Task: estimate the r2SCAN result for indium at the lead position (In(Pb)) (5-fold site) in lanarkite (Pb2SO5) (x_In = 25%).
Answer: a 13.69 Å, cell length b 5.684 Å, c 7.001 Å, mean dopant–neighbour distance over the 5 closest atoms 2.452 Å and ΔV/V (per-atom volumes) -1.742 %

Task: estimate the PBE result for Au substituting for Ni (site 7 of 8) in Ni8GeSi3 (Pm) (6.25% Au).
Answer: a 5.106 Å, cell length b 3.804 Å, c 7.209 Å, mean dopant–neighbour distance over the 13 closest atoms 2.679 Å and ΔV/V (per-atom volumes) 3.216 %

Q: What does PBE give for NbTi3Si2Ge2 (Pm)?
A: The a is 4.597 Å, the cell length b is 3.624 Å and the c is 7.567 Å.

Experimentally, CsI3 (Pnma) has a = 11.09, b = 6.86, c = 9.98 Å (diffraction, on the paper's own axes) and a density of 4.47 g/cm³ (orthorhombic, 298 K).
Task: estimate the r2SCAN result for CsI3 (Pnma).
Answer: a 11.14 Å, cell length b 6.973 Å, c 10.30 Å, density 4.264 g/cm3, mean nearest-neighbor separation 3.158 Å and shortest interatomic distance 2.886 Å

Q: What does PBEsol give for ordered ZnS0.4Te0.6 (R3m)?
A: The a is 4.098 Å, the c is 50.18 Å, the density is 5.282 g/cm3, the mean nearest-neighbor separation is 2.442 Å and the shortest interatomic distance is 2.311 Å.

As measured, AlP (cubic, F-43m) has a density of 2.4 g/cm³ (300 K).
Q: What does PBE give for wurtzite AlP?
A: The a is 3.888 Å, the c is 6.381 Å, the density is 2.304 g/cm3, the mean nearest-neighbor separation is 2.382 Å and the shortest interatomic distance is 2.382 Å.

Q: What does PBE give for a (001) thin film of GeO2 (~9 Å thick)?
A: The a is 4.487 Å, the mean nearest-neighbor separation is 1.831 Å and the thickness between the outermost atoms is 7.586 Å.

Q: What does PBE give for CoPd (C2/m)?
A: The a is 8.945 Å, the cell length b is 2.681 Å, the c is 4.571 Å, the density is 10.29 g/cm3, the mean nearest-neighbor separation is 2.539 Å and the conventional unit cell angle β is 103.3 deg.

Q: What does PBE give for ordered GaP0.8As0.2 (Imm2)?
A: The a is 3.928 Å, the cell length b is 19.63 Å, the c is 5.547 Å, the density is 4.250 g/cm3, the mean nearest-neighbor separation is 2.391 Å and the shortest interatomic distance is 2.381 Å.

Q: What does PBEsol give for B substituting for Si in Ge5Si (P21) (1 in 4)?
A: The a is 5.564 Å, the cell length b is 5.577 Å, the c is 8.824 Å, the mean dopant–neighbour distance over the 4 closest atoms is 2.134 Å and the ΔV/V (per-atom volumes) is -3.582 %.

Q: What does r2SCAN give for CrFeO3 (R-3)?
A: The a is 5.008 Å and the c is 13.59 Å.

Q: What does PBEsol give for selenium at the sulfur position (Se(S)) (6-fold site) in a sheet of GeBi2S2Te2 (on 1 of 8 sublattice sites)?
A: The a is 4.098 Å, the thickness between the outermost atoms is 10.52 Å, the mean dopant–neighbour distance over the 6 closest atoms is 3.023 Å and the ΔA_atom/A_atom is 0.355 %.

When Pt2Si3 (P63/mmc) is measured, a = 3.841, c = 11.924 Å (film, X-ray diffraction).
Task: estimate the PBEsol result for Pt2Si3 (P63/mmc).
Answer: a 3.903 Å and c 11.97 Å

Q: What does PBE+D3(BJ) give for Ta substituting for Mo (site 4 of 4) in Mo2S3Se (Cm) (12.5% Ta)?
A: The a is 24.87 Å, the cell length b is 3.208 Å, the c is 5.550 Å, the mean dopant–neighbour distance over the 6 closest atoms is 2.469 Å and the ΔV/V (per-atom volumes) is 0.579 %.

When MgO (Fm-3m) is measured, a = 4.2 Å (fcc) and the density is 3.58 g/cm³ (periclase, 298 K).
Task: estimate the PBEsol result for periclase (MgO).
Answer: a 4.210 Å, density 3.588 g/cm3, mean nearest-neighbor separation 2.105 Å and average bond length from Mg to its 6 closest atoms 2.105 Å

Task: estimate the PBE result for BiSb3Te6 (Cm).
Answer: a 15.57 Å, cell length b 4.308 Å and c 10.55 Å

Task: estimate the PBE result for ordered GaP0.75As0.25 (P-4m2).
Answer: a 3.935 Å and c 11.12 Å

Q: What does r2SCAN give for phosphorus at the selenium position (P(Se)) in a sheet of ordered InSe0.5S0.5 (on 1 of 9 sublattice sites)?
A: The a is 3.971 Å, the thickness between the outermost atoms is 5.231 Å, the mean dopant–neighbour distance over the 3 closest atoms is 2.504 Å and the ΔA_atom/A_atom is 0.585 %.

Task: estimate the PBEsol result for MnPdNi6 (P4/mmm).
Answer: a 3.546 Å and c 7.103 Å

Task: estimate the PBEsol result for CuPt-ordered In2PAs (R3m).
Answer: a 4.231 Å, c 20.74 Å, density 5.199 g/cm3, mean nearest-neighbor separation 2.570 Å and shortest interatomic distance 2.549 Å

Task: estimate the PBEsol result for PbSnSeTe (R3m).
Answer: a 4.374 Å and c 21.69 Å

Task: estimate the PBEsol result for InGaSbAs (R3m).
Answer: a 4.312 Å, c 21.11 Å, density 5.586 g/cm3, mean nearest-neighbor separation 2.553 Å and shortest interatomic distance 2.465 Å

Q: What does r2SCAN give for tantalum at the hafnium position (Ta(Hf)) in ordered Hf0.5Ti0.5O2 (Pmc21) (on 1 of 4 sublattice sites)?
A: The a is 3.901 Å, the c is 6.153 Å, the mean dopant–neighbour distance over the 5 closest atoms is 1.919 Å and the ΔV/V (per-atom volumes) is -0.032 %.

Q: What does PBEsol give for HfMoN2 (P-6m2)?
A: The a is 3.605 Å and the c is 4.385 Å.